LiIO3 (space group P63), Ti substituting for I, 1 in 6 by DFT (PBE) → net magnetic moment of the simulation cell (spin only) 1 Bohr magnetons, largest on-site spin moment 0.238 Bohr magnetons
Na3CaYSe4 (space group P-43m, cubic), point defect Ti_Y, 1 in 4 by DFT (PBE) → net magnetic moment of the simulation cell (spin only) 1 Bohr magnetons, largest on-site spin moment 0.780 Bohr magnetons
PbSnSeTe (space group R3m), (11-20) surface, 6.6 Å film by r2SCAN meta-GGA → E_surf 0.38 J/m²
NiCdSn2, (10-10)-oriented film, about 7 Å thick (on the ordered crystal's own axes) by DFT-LDA → density of electronic states g(E) within roughly 0.2 eV on either side of the Fermi level 0.573 states/eV per atom
Ba2AlSb (space group Amm2, orthorhombic) by PET-OMat-S (machine-learned potential) (remark: without LO-TO splitting) → highest-frequency Γ mode without LO–TO splitting 211 cm-1
BaSrTi2O6 (BST 50/50) (space group P4mm, tetragonal), point defect Fe_Ti (6-fold site), 1 in 6 by PBE0 → calculated ε(lowest unoccupied) − ε(highest occupied) 0.000 eV, net magnetic moment of the simulation cell (spin only) 4 Bohr magnetons, largest on-site spin moment 3.461 Bohr magnetons
α-tin(II) selenide (space group Pnma, orthorhombic) by r²SCAN+rVV10 → atomic volume 27.4 Å3/atom [experiment: SnSe (Fm-3m): volume 27.27 Å³/atom (diffraction)]
Sc2CN (space group P4/mmm) by r2SCAN meta-GGA → atomic volume 12.1 Å3/atom